Calculated properties

| Compound | Symmetry | System | Functional | Calculated Eg [eV] | experiment |
|---|---|---|---|---|---|
| Mo4Ta5 | I4/mmm, no. 139 | - | HSE06 | 0.0 | - |
| Sc2Te | - | (100) film, about 8 Å thick, with Hf for the outermost Sc | HSE06 | 0.0 | - |
| AgPd2Ti2 | - | (100) surface slab, film thickness ~15 Å, plane indexed on the ordered lattice, Ni replacing the outermost Pd atoms | HSE06 | 0.0 | - |
| Ir3Nb2Mg | P4/mmm, no. 123 | (1 1 0) slab, 4.1 Å thick film | HSE03 | 0.0 | - |
| CdCu2SiS2Te2 | Fmm2, no. 42 | (1 1 0) slab, 14.4 Å thick film | LDA | 0.7 | - |
| NiPtTa4 | - | (101) surface slab, thickness ≈ 8 Å, Cu substituted for the outermost Ni | HSE06 | 0.0 | - |
| Mo2Ta2CN | P-3m1, no. 164 | (11-20) slab, 9.3 Å thick film | HSE03+SOC | 0.0 | - |
| Cu2HgSiS4 | Pmn21 | - | r2SCAN0 | 2.6 | - |
| SnTiSb | Fddd, no. 70 | - | LDA | 0.0 | - |
| CsRbAg6TeS3 | Cm | - | HSE06 | 2.8 | - |
| AlAuS2 | P2/c, no. 13 | (0 1 0) slab, 10.6 Å thick film | HSE03 | 2.2 | - |
| CdAgCsTe2 | I-4m2, no. 119 | (1 0 0) slab, 6.8 Å thick film | N12-SX | 0.8 | - |
| RbTlAu2I4 | I222 | (010) surface, 12.8 Å film | HSE06 | 3.5 | - |
| Ca10N4SeS3 | P1, no. 1 | - | DD-RSH-CAM | 2.8 | - |
| SnGePt2O8 | Immm, no. 71 | - | HSE06 | 1.4 | - |
| Ba2Mg6Sn3 | P-62m | (10-10) surface, 15.1 Å film | MVS | 0.0 | - |
| Cu2Ag3Co | C2/m, no. 12 | (1 0 0) slab, 8.2 Å thick film | HSE06 | 0.0 | - |
| Ti2CSb | P6_3/mmc, no. 194 | (10-10) slab, 11.1 Å thick film | HSE06 | 0.0 | - |
| NbInO4 | C2/m, no. 12 | (1 1 0) slab, 11.1 Å thick film | HISS | 5.8 | - |
| Al3CuPd4 | P4/mmm, no. 123 | (1 1 0) slab, 4.3 Å thick film | r²SCAN | 0.0 | - |
| BiAg4Ca | F-43m, no. 216 | - | HSE06 | 0.0 | - |
| Al2Ni2TaGe | I4/mmm, no. 139 | - | SCAN | 0.0 | - |
| Nb8Au | I4/mmm | (110) surface, 20.5 Å film | HISS | 0.0 | - |
| PdVTe4 | Cm, no. 8 | freestanding sheet, 2 layers thick | HSE03 | 0.0 | - |
| Au4Cu | I4/m | (100) surface, 9.6 Å film | PBEsol | 0.0 | - |
| GaInF6 | R-3, no. 148 | (11-20) slab, 12.9 Å thick film | HSE06 | 5.4 | - |
| AlLiSe2 | Pna2_1, no. 33 | (0 1 0) slab, 4.1 Å thick film | optB88-vdW | 2.9 | bulk AlLiSe2 (Pna21): band gap = 3.6 eV (powder, optical band gap) |
| Cu3Ag | - | (110) surface slab, approx. thickness: 8 Å, orientation: {100} (parent cubic basis), substitution: Rh for outermost Ag | r²SCAN | 0.0 | - |
| SnPtRuSc | I-4m2, no. 119 | (1 0 0) slab, 8.6 Å thick film | HSE06 | 0.0 | - |
| NiPt5Ge3 | Amm2, no. 38 | (0 1 0) slab, 17.3 Å thick film | PBEsol | 0.0 | - |
| MgSrGe3 | Cmcm, no. 63 | (0 0 1) slab, 4.0 Å thick film | TASK | 0.0 | - |
| Zn3NiZr2 | - | (10-10) surface slab, approximately 9 Å thick, indexed in the unit cell of the ordered structure | HSE06 | 0.0 | - |